Compound; Symmetry; System; Functional; Remark; Result; measured
TaS2; R-3m, #166; under uniaxial strain of -2% in the [0001] direction; MS-PBEl; -; electronic DOS in a window of about ±0.2 eV centered on the Fermi energy 0.508 states/eV per atom; -
NpCuPO; P4/nmm, #129; -; SCAN+rVV10; -; "electronic DOS in a window of about ±0.2 eV centered on the Fermi energy 1.319 states/eV per atom; spin polarization near the Fermi level 95.34 %; largest local spin magnetic moment μ_spin 3.368 μ_B"; -
Ni2In5; C2/m, #12; -; HSE; -; electronic DOS in a window of about ±0.2 eV centered on the Fermi energy 0.357 states/eV per atom; -
TiCo2Sn; P4/mmm, #123; -; PBEsol+SOC; -; "electronic DOS in a window of about ±0.2 eV centered on the Fermi energy 0.794 states/eV per atom; largest local spin magnetic moment μ_spin 0.822 μ_B; magnitude of the largest atomic orbital magnetic moment 0.046 μ_B"; TiCo2Sn (Fm-3m): ordered moment 1.03 μB (for Co, Moment per Co)
MnAu2Ga; Fm-3m; -; LDA+SOC; -; "electronic DOS in a window of about ±0.2 eV centered on the Fermi energy 0.438 states/eV per atom; largest local spin magnetic moment μ_spin 3.658 μ_B; magnitude of the largest atomic orbital magnetic moment 0.015 μ_B"; -
Nb2SB; P6_3/mmc, #194; same cell size and shape as Nb2SC; GGA-PBEsol; -; electronic DOS in a window of about ±0.2 eV centered on the Fermi energy 0.359 states/eV per atom; -
WIr5; Amm2; -; LDA; -; electronic DOS in a window of about ±0.2 eV centered on the Fermi energy 0.795 states/eV per atom; -
CuSe; I4/m, #87; same cell size and shape as AuSe; r²SCAN; -; electronic DOS in a window of about ±0.2 eV centered on the Fermi energy 0.456 states/eV per atom; -
Pb2MnMoO6; I4/m, #87; -; MS0; doubtful; "electronic DOS in a window of about ±0.2 eV centered on the Fermi energy 0.282 states/eV per atom; spin polarization near the Fermi level -80.16 %; largest local spin magnetic moment μ_spin 3.571 μ_B"; -
Nb3Ti2Mo2; R-3m, #166; same cell size and shape as Nb3W2Mo2; GGA-PBEsol; -; electronic DOS in a window of about ±0.2 eV centered on the Fermi energy 1.174 states/eV per atom; -
BaAg2ZnPb; Imm2; -; GGA-PBEsol; -; "electronic DOS in a window of about ±0.2 eV centered on the Fermi energy 0.396 states/eV per atom; Hill-averaged shear modulus GH 16.26 GPa; Young's modulus E in the Hill approximation 44.22 GPa; νH 0.360; polycrystalline longitudinal sound velocity 2.977 km s⁻¹; polycrystalline shear wave velocity 1.393 km s⁻¹"; -
BaSrPt2Pb6; Amm2, #38; same cell size and shape as BaSrPt2Sn6; HSE; -; electronic DOS in a window of about ±0.2 eV centered on the Fermi energy 0.339 states/eV per atom; -
Hf5Os4Co; P4/mmm, #123; (001)-plane biaxial strain: -3%; r²SCAN; -; "electronic DOS in a window of about ±0.2 eV centered on the Fermi energy 0.265 states/eV per atom; largest local spin magnetic moment μ_spin 1.430 μ_B"; -
D022 NbAl3; I4/mmm; -; TM; -; "electronic DOS in a window of about ±0.2 eV centered on the Fermi energy 0.155 states/eV per atom; average band velocity magnitude at EF 2.927 10⁵ m/s"; -
Fe3Co4Pt3; P3m1, #156; -; GGA-PBEsol; -; "electronic DOS in a window of about ±0.2 eV centered on the Fermi energy 1.004 states/eV per atom; spin polarization near the Fermi level -62.56 %; largest local spin magnetic moment μ_spin 2.746 μ_B"; -
YTaGe; I4/mmm, #139; same cell size and shape as YZrGe; GGA-PBEsol; -; electronic DOS in a window of about ±0.2 eV centered on the Fermi energy 1.023 states/eV per atom; -
Au2In2Sb; P-3m1, #164; -; rMS-RPBEl; doubtful: the k-mesh, or the interpolation on it, may be too coarse; electronic DOS in a window of about ±0.2 eV centered on the Fermi energy 0.383 states/eV per atom; -
VCrMnGe; F-43m, #216; under uniaxial strain of -2.4% in the [110] direction; r²SCAN-L; doubtful; "electronic DOS in a window of about ±0.2 eV centered on the Fermi energy 0.639 states/eV per atom; average band velocity magnitude at EF 2.157 10⁵ m/s; spin polarization near the Fermi level -93.93 %; largest local spin magnetic moment μ_spin 1.546 μ_B"; -
TbOF; P4/nmm, #129; -; GGA-PBEsol; -; "electronic DOS in a window of about ±0.2 eV centered on the Fermi energy 2.244 states/eV per atom; spin polarization near the Fermi level -100 %; largest local spin magnetic moment μ_spin 5.822 μ_B"; -
Gd2BiO2; I4/mmm, #139; (001)-plane biaxial strain: -1%; GGA-PBEsol; -; "electronic DOS in a window of about ±0.2 eV centered on the Fermi energy 0.137 states/eV per atom; spin polarization near the Fermi level -11.32 %; largest local spin magnetic moment μ_spin 6.827 μ_B; E_strain 2.226 meV per atom; average in-plane stress (σxx + σyy)/2 (tensile > 0) -1.788 GPa"; -
Zn5Cu; P4/mmm, #123; same cell size and shape as Ag5Cu; r²SCAN; -; electronic DOS in a window of about ±0.2 eV centered on the Fermi energy 0.343 states/eV per atom; -
TaPd7; C2/m, #12; -; r²SCAN; -; electronic DOS in a window of about ±0.2 eV centered on the Fermi energy 0.590 states/eV per atom; -
Ni2Co4Al3; P-3m1; -; HSEsol; -; "electronic DOS in a window of about ±0.2 eV centered on the Fermi energy 0.205 states/eV per atom; spin polarization near the Fermi level 13.70 %; largest local spin magnetic moment μ_spin 1.632 μ_B"; -
TiNbAs; P4/nmm; -; r²SCAN; -; electronic DOS in a window of about ±0.2 eV centered on the Fermi energy 0.611 states/eV per atom; -
Sn2PtTe6; P-3m1, #164; (10-10)-plane biaxial strain: -1.2%; LDA; -; electronic DOS in a window of about ±0.2 eV centered on the Fermi energy 0.415 states/eV per atom; -
Cr2MoVN4; P-6m2, #187; -2.25% (0001) biaxial strain, out-of-plane dimension fixed; vdW-DF2; -; "electronic DOS in a window of about ±0.2 eV centered on the Fermi energy 0.536 states/eV per atom; E_strain 20.72 meV per atom; average in-plane stress (σxx + σyy)/2 (tensile > 0) -16.31 GPa"; -
ZnSe; Fm-3m, #225; under 2 GPa; MS-PBEl; -; "electronic DOS in a window of about ±0.2 eV centered on the Fermi energy 0.317 states/eV per atom; average band velocity magnitude at EF 4.627 10⁵ m/s"; -
fcc Ni; -; under uniaxial strain of +0.75% in the [111] direction; r²SCAN+SOC; -; "electronic DOS in a window of about ±0.2 eV centered on the Fermi energy 1.297 states/eV per atom; largest local spin magnetic moment μ_spin 0.736 μ_B; magnitude of the largest atomic orbital magnetic moment 0.049 μ_B"; unstrained Ni (Fm-3m): ordered moment 0.62 μB (for Ni, neutron scattering)
PdCo3GeSi3; R3, #146; under 20 GPa; r²SCAN; -; electronic DOS in a window of about ±0.2 eV centered on the Fermi energy 0.395 states/eV per atom; -
ScTaMn4; P4/mmm, #123; -; OFR2; doubtful; "electronic DOS in a window of about ±0.2 eV centered on the Fermi energy 1.008 states/eV per atom; spin polarization near the Fermi level 16.81 %; largest local spin magnetic moment μ_spin 2.506 μ_B"; -
Ag4CuNiSn2; Pm, #6; under uniaxial strain of +0.5% in the [100] direction; GGA-PBEsol; -; electronic DOS in a window of about ±0.2 eV centered on the Fermi energy 0.363 states/eV per atom; -
NiZnAs; F-43m, #216; -; revTPSS; -; "electronic DOS in a window of about ±0.2 eV centered on the Fermi energy 0.410 states/eV per atom; average band velocity magnitude at EF 7.037 10⁵ m/s"; -